Simulation summary

formula; symmetry; case; functional; remark; result; experiment
cubic SrVO3; Pm-3m, No. 221; -; PBEsol; -; density of states within about 0.2 eV of the Fermi level 0.315 states/eV per atom; -
indium gallium phosphide (InGa2P3); Imm2, No. 44; -; PBEsol; -; "lattice constant a 3.936 Å; lattice constant b 11.83 Å; lattice constant c 5.597 Å; density 4.423 g/cm³; mean distance to the nearest neighbour 2.381 Å"; -
Ge3Si5; Amm2; +1% biaxial strain in the (100) plane; PBEsol; -; "energy relative to the unstrained cell 2.440 meV/atom; mean in-plane stress, positive in tension 1.847 GPa"; -
zirconium tantalum carbide (ZrTa2C3); P-3m1, No. 164; +0.8% [0001] uniaxial strain; optB88-vdW; -; density of states within about 0.2 eV of the Fermi level 0.299 states/eV per atom; -
Cu2SnWO6; R-3; -; PBEsol; -; theoretical band gap 0.6 eV; -
NbW5 intermetallic; Cmmm, No. 65; -; PET-OMAD-S (machine-learned potential); -; formation energy 0.0 eV per atom; -
barium calcium hafnium oxide (BaCaHf2O6); P4mm, No. 99; -; MACE-MPA-0 (machine-learned potential); -; "shear modulus (Hill average) 54.57 GPa; Young's modulus (Hill average) 145.1 GPa; elastic constant C11 266.7 GPa; elastic constant C12 98.21 GPa; elastic constant C13 82.67 GPa; elastic constant C33 223.3 GPa"; -
cubic WC; -; -1.5% equibiaxial strain in (110), other strain components zero; PBEsol; -; "mean distance to the nearest neighbour 2.140 Å; shortest distance from W to its first shell of neighbours 2.140 Å; longest distance from W to its first shell of neighbours 2.156 Å"; -
tungsten molybdenum telluride (W3MoTe8); Pmm2, No. 25; +3% isotropic strain within the (010) plane; GLLB-SC; -; theoretical band gap 0.8 eV; -
cadmium manganese selenide (CdMn5Se6); C2/m, No. 12; with the lattice vectors of CdMn5Te6; LDA; -; "density of states within about 0.4 eV of the Fermi level 0.686 states/eV per atom; spin polarisation near the Fermi level 11.78 %; largest spin moment on one atom 3.937 μB"; -
MnAu; Pm-3m; -; PBEsol; not the ground state; bulk modulus 137 GPa; -
Ta3Ir2Co6Al; Cm; -; PET-OMat-S (machine-learned potential); without LO-TO splitting; highest zone-center phonon 360 cm⁻¹; -
ReMoS2Te2; P3m1, No. 156; +2% isotropic strain within the (0001) plane; optB88-vdW; -; "density of states within about 0.2 eV of the Fermi level 0.654 states/eV per atom; energy relative to the unstrained cell 5.712 meV/atom; mean in-plane stress, positive in tension 1.915 GPa"; -
ZrPtP2Cl2; Pm, No. 6; +1% [100] uniaxial strain; PBE+D3(BJ); -; "energy relative to the unstrained cell 0.438 meV/atom; uniaxial stress, positive in tension 0.648 GPa"; -
CoNi3Ge2Si2; Pm; -; PBE; -; volume 13 Å³ per atom; -
scandium aluminum indium nitride (Sc2AlIn3N6); P1, No. 1; -; PBE; -; longest distance from In to its first shell of neighbours 2.221 Å; -
cobalt platinum germanide (Co4PtGe); P-6m2, No. 187; -; PBEsol; -; volume 12 Å³ per atom; -
TiNbCo4 intermetallic; R-3m, No. 166; -; PBEsol; -; volume 12 Å³ per atom; -
magnesium zinc oxide (Mg3Zn5O8); Pm, No. 6; +2% axial strain along [001] at fixed cross-section; r²SCAN; -; theoretical smallest direct gap 2.022 eV; -
MgCuW2O8; P2; -; revTPSS; -; magnetic moment 0.1 μB per atom; -
indium gallium nitride (InGa3N4); Pm, No. 6; -; HSE06@PBE; -; theoretical smallest direct gap 2.134 eV; In0.25Ga0.75N (alloy, wurtzite, P63mc): band gap = 2.71 eV (film, spectroscopic ellipsometry)
iridium cobalt silicide (IrCo3Si4); R3, No. 146; +2% [0001] uniaxial strain; GFN1-xTB (tight binding); without LO-TO splitting; highest zone-center phonon 386 cm⁻¹; -
cesium strontium lead chloride (Cs2SrPbCl6); P4/mmm, No. 123; with the lattice vectors of Cs2BaPbCl6; HSE06@PBE; -; theoretical band gap 3.7 eV; -
calcium zinc manganese oxide (CaZnMnO4); I4mm, No. 107; -; PBEsol; -; "hole mass (harmonic mean over directions) 2.147 m_e; largest spin moment on one atom 2.480 μB"; -